{"compound": "BiGaO3", "space_group": "Pcca", "method": "GGA-PBEsol", "frequency of the lowest Γ-point optical mode (negative values denote imaginary frequencies) [1/cm]": 16.98, "mean electronic dielectric constant ε_∞": 5.323, "directionally averaged long-wavelength refractive index": 2.307}
{"compound": "InCl2Br", "space_group": "C2/m", "system": "+3% shear strain between [010] and [001]", "method": "PET-OMat-S+D3(BJ) (machine-learned potential)", "remark": "without LO-TO splitting", "ω_max(Γ) [1/cm]": 269}
{"compound": "La4Cu2O", "space_group": "I4/mmm", "method": "MACE-MPA-0 (machine-learned potential)", "shear modulus (VRH average) [GPa]": 22.63, "Hill Young's modulus E_H [GPa]": 59.77, "c11 [GPa]": 91.66, "c12 [GPa]": 38.99, "c13 [GPa]": 41.14, "c33 [GPa]": 75.21}
{"compound": "SnSiC3", "space_group": "R-3m", "system": "in the unit cell of GeSiC3", "method": "HSE", "calculated energy gap [eV]": 0.00}
{"compound": "Y2BiO2", "space_group": "I4/mmm", "system": "-1.2% equibiaxial strain in (100)", "method": "HSE", "N(E) within ~0.2 eV of E_F [states/eV per atom]": 0.101, "strain-induced change in total energy [meV/atom]": 1.455, "half-trace of the in-plane stress tensor (compression negative) [GPa]": -1.429}
{"compound": "In2Al5As5Sb2", "space_group": "R3m", "method": "HSE", "calculated E_g (direct) [eV]": 1.187}
{"compound": "Pd2Ni4ZnCd5", "space_group": "I4/mmm", "method": "PET-OMAD-S (machine-learned potential)", "atomic volume [A^3/atom]": 14.6}
{"compound": "Y6AlGaN2", "space_group": "Fm-3m", "system": "shear strain of +6.75% between the [110] and [001] directions", "method": "HISS", "calculated energy gap [eV]": 0.00}
{"compound": "CdI2-type hafnium(IV) sulfide", "system": "+1.5% strain along [11-20], no Poisson relaxation", "method": "HSE06+D3(BJ)", "calculated E_g (direct) [eV]": 2.761}
{"compound": "InAl4P3As2", "space_group": "Imm2", "method": "DFT-LDA", "remark": "doubtful", "electron effective mass m* [m₀]": 0.33}
{"compound": "Ba2CdTeO6", "space_group": "R-3", "method": "GGA-PBEsol", "electron effective mass m* [m₀]": 0.32}
{"compound": "HfAl2", "space_group": "P6/mmm", "method": "PET-OMat-S (machine-learned potential)", "c44 [GPa]": 76.21, "ν_VRH": 0.265, "longitudinal wave velocity of the polycrystalline aggregate [km s⁻¹]": 5.130, "S-wave velocity of the polycrystalline material [km s⁻¹]": 2.901, "Debye temperature (elastic) [K]": 368.7}
{"compound": "MgCd2HgTe4", "space_group": "P-42m", "system": "at 3 GPa", "method": "HISS", "remark": "without LO-TO splitting", "ω_max(Γ) [1/cm]": 278}
{"compound": "Ga2SSe2", "space_group": "Imm2", "method": "DFT-LDA", "atomic volume [A^3/atom]": 22.5}
{"compound": "Sc5Co4Ni", "space_group": "P4/mmm", "system": "+2.4% uniaxial strain along [100], other dimensions held", "method": "GGA-PBEsol", "N(E) within ~0.2 eV of E_F [states/eV per atom]": 0.535, "spin polarization P close to the Fermi level [%]": 22.26, "highest spin magnetic moment among all atomic sites [μB]": 0.464, "strain-induced change in total energy [meV/atom]": 4.338, "applied uniaxial stress (σ > 0 for tension) [GPa]": 4.034}
{"compound": "TlInSeCl6", "space_group": "I-4", "system": "in the unit cell of TlInSeBr6", "method": "r²SCAN", "mean nearest-neighbour distance [angstrom]": 2.652, "average distance from the Cl site to its first coordination shell [angstrom]": 2.432}
{"compound": "AlHfBi", "space_group": "P4/nmm", "method": "DFT-LDA", "remark": "doubtful: it includes the strain energy of another functional's geometry", "enthalpy of formation [eV per atom]": -0.19}
{"compound": "AgIrCuAl3", "space_group": "P2/m", "method": "SevenNet-0 (machine-learned potential)", "remark": "without LO-TO splitting", "ω_max(Γ) [1/cm]": 368}
{"compound": "CsFeF6", "space_group": "R-3m", "system": "in the unit cell of CsOsF6", "method": "B1WC", "highest spin magnetic moment among all atomic sites [μB]": 2.528}
{"compound": "Nb4AlC2As", "space_group": "P-6m2", "method": "MACE-MPA-0 (machine-learned potential)", "frequency of the lowest Γ-point optical mode (negative values denote imaginary frequencies) [1/cm]": 75.05}
{"compound": "Li2BaP2", "space_group": "I4/mmm", "method": "r²SCAN", "direction-averaged hole mass m_h (harmonic mean) [m₀]": 0.500}
{"compound": "LaAuPdIn", "space_group": "R3m", "method": "PET-OMat-S (machine-learned potential)", "c44 [GPa]": 23.65, "ν_VRH": 0.375, "longitudinal wave velocity of the polycrystalline aggregate [km s⁻¹]": 3.135, "S-wave velocity of the polycrystalline material [km s⁻¹]": 1.403, "Debye temperature (elastic) [K]": 164.4}
{"compound": "Ti6O", "space_group": "P-31m", "method": "r²SCAN", "ρ_calc [g cm⁻³]": 4.723, "mean nearest-neighbour distance [angstrom]": 2.088, "length of lattice vector a [angstrom]": 5.104, "c lattice constant [angstrom]": 4.726, "average distance from the Ti site to its first coordination shell [angstrom]": 2.088, "expt.": "a = 5.13, c = 4.74 Å (diffraction)"}
{"compound": "Ti2PtRe", "space_group": "P4/mmm", "method": "HISS", "N(E) within ~0.2 eV of E_F [states/eV per atom]": 0.379, "avg. Fermi velocity v_F [10⁵ m/s]": 4.651}